Calculated properties

| Crystal | Space group | Theory | Volume [Å³ per atom] | experiment |
|---|---|---|---|---|
| Sc2RhO5 | P2/c | DFT (r2SCAN) | 11.6 | - |
| Cr2NbO6 | P21 | r²SCAN+U | 10.6 | - |
| Co₃(AsO₄)₂ | Cmce | r²SCAN+U | 10.9 | - |
| cubic CoSe₂ | Pa3̄ | r²SCAN+rVV10 | 16.7 | volume = 16.76 Å³/atom (diffraction) |
| In₂Te₅(I) | Cc | r²SCAN+rVV10 | 35.1 | In2Te5 (C2/c): volume = 35.19 Å³/atom (diffraction) |
| LiCoVO₄ | C2/c | r²SCAN+U | 10.0 | - |
| AlTi₃N₅ | Cmcm | DFT (r2SCAN) | 9.4 | - |
| BaSrYTaO₆ | R3 | DFT (r2SCAN) | 14.6 | - |
| Nb₂V₅Cu₃ | P4/nmm | DFT (r2SCAN) | 13.9 | - |
| YBO3 | Pm-3m | DFT (r2SCAN) | 8.3 | YBO3 (Cmcm): volume = 10.89 Å³/atom (diffraction) |
| Fe₃B₂ | P4/mbm | DFT (r2SCAN) | 8.8 | - |
| CoPdGe | Cmcm | DFT (PBEsol) | 13.2 | - |